Calculated properties

MACE-MPA-0 (machine-learned potential) gives the (010) WMo surface (space group Cmmm) (4.5 Å slab) a specific surface energy of 2.82 J/m².
PET-OMAD-S (machine-learned potential) gives Li4Zn4AsP3 (space group P-43m) an E_f of -0.54 eV atom⁻¹.
r²SCAN+D4 predicts that the (001) θ-aluminum(III) oxide surface (5.5 Å slab) has an ionization potential of 6.90 eV.
HSE06@PBE gives InGa2P3 (space group Cm) (-3.6% in-plane biaxial strain, (11-20)-oriented (pseudocubic {110})) a calculated largest spacing between adjacent energy levels near the Fermi level of 1.449 eV and a calculated energy separation between the highest filled and lowest empty states of 1.449 eV.
DFT-PBEsol predicts that In5GaAl4P4As6 (space group Pm) has a D_calc of 4.522 g/cm³, a mean nearest-neighbor separation of 2.451 Å, a unit cell dimension a of 7.089 Å, a cell length b of 4.105 Å, a length of lattice vector c of 16.88 Å and a lattice angle β of the conventional cell of 97.99 °.
DFT-HSE06 gives a neutral aluminum monovacancy (V_Al) in Sc3AlN4 (space group Pmmm) (+0.75% equibiaxial strain in (100) ∥ cubic {110}, supercell size: 32 atoms) a calculated largest spacing between adjacent energy levels near the Fermi level of 1.339 eV and a calculated energy separation between the highest filled and lowest empty states of 0.000 eV.
MACE-MPA-0 (machine-learned potential) predicts that argentic oxide (space group P42/mmc) has an atomic volume of 14.9 Å^3/atom. Experiment gives AgO (C2/c) a volume of 13.31 Å³/atom (diffraction).
DFT-PBE predicts that the (110) surface of zinc-blende GaBi (space group F-43m) (13.4 Å film) (remark: doubtful: it includes the strain energy of another functional's geometry) has a specific surface energy of 0.32 J/m².